Benchmark for Ce2Pd9Sb3 (Cmcm)

### Volume
| source | value | notes |
|---|---|---|
| DFT-r2SCAN | 18.77 Å³/atom | calculated |
| measured | 18.48 Å³/atom | diffraction |